First-principles data

Formula	Symmetry	Theory	Result	experimental value
Mo2RuNi	No. 139	r²SCAN	phonon-limited basal-plane resistivity at room temperature 8.782 uOhm cm; c-axis electron-phonon resistivity at room temperature 11.48 uOhm cm; electron-phonon coupling parameter 0.425; electronic mean free path at room temperature 9.436 nm	-
Hf2Ge	No. 140	r²SCAN	phonon-limited basal-plane resistivity at room temperature 35.38 uOhm cm; c-axis electron-phonon resistivity at room temperature 13.41 uOhm cm; electronic mean free path at room temperature 9.472 nm	resistivity 40 μΩ cm (polycrystal, 293 K, four-probe)
ZrInSe	No. 129	GGA-PBEsol	phonon-limited basal-plane resistivity at room temperature 21.76 uOhm cm; c-axis electron-phonon resistivity at room temperature 141.7 uOhm cm; electron-phonon coupling parameter 0.518; electronic mean free path at room temperature 6.035 nm	-
Rh	P63/mmc	GGA-PBEsol	phonon-limited basal-plane resistivity at room temperature 7.411 uOhm cm; c-axis electron-phonon resistivity at room temperature 6.685 uOhm cm; electron-phonon coupling parameter 0.404; electronic mean free path at room temperature 6.212 nm	Rh (Fm-3m): resistivity 4.7 μΩ cm (293 K, pure, annealed), electron–phonon coupling constant 0.27 (empirical, from tunnelling, Tc and specific heat); Rh (fcc, Fm-3m): resistivity 4.33 μΩ cm (273.15 K, ideal resistivity, impurity part subtracted)